DFT-r2SCAN run on Cu2CdSiTe4 (space group Aem2) finished: heat of formation = -0.21 eV per atom
DFT-PBEsol run on Zr2Ti2Hg (space group Cmmm) finished: heat of formation = -0.08 eV per atom
r2SCAN+rVV10 run on ordered Ga0.5Al0.5Se (space group P-6m2) finished: heat of formation = -0.75 eV per atom
WC run on PbSe (space group Pm-3m) finished: heat of formation = -0.33 eV per atom; vs expt.: PbSe (Fm-3m): formation enthalpy = -99.26 kJ/mol (powder, oxide-melt solution calorimetry)
DFT (LDA) run on SiPtGe (space group Pnma) (remark: doubtful: it includes the strain energy of another functional's geometry) finished: heat of formation = -0.27 eV per atom
DFT-PBEsol run on SrVB4 (space group P6/mmm) finished: heat of formation = -0.37 eV per atom
DFT-PBEsol run on Ge5CdSe4Te2 (space group Pmm2) finished: heat of formation = -0.05 eV per atom
LAK run on AlSc2CSn (space group P4/mmm) finished: heat of formation = -0.51 eV per atom
DFT-PBEsol run on ZnSiO3 (space group R3c) finished: heat of formation = -2.18 eV per atom; vs expt.: ZnSiO3 (phase not stated): formation enthalpy = -294.6 kcal/mol (298 K)
PET-MAD-S 1.6 (machine-learned potential) run on Ag6CdGa (space group P4/mmm) finished: heat of formation = -0.01 eV per atom
r2SCAN+D3(BJ) run on CaMgTi4O8 (space group Amm2) finished: heat of formation = -3.20 eV per atom
PET-MAD-S 1.6 (machine-learned potential) run on MgLaAgPb2 (space group I-4m2) finished: heat of formation = -0.39 eV per atom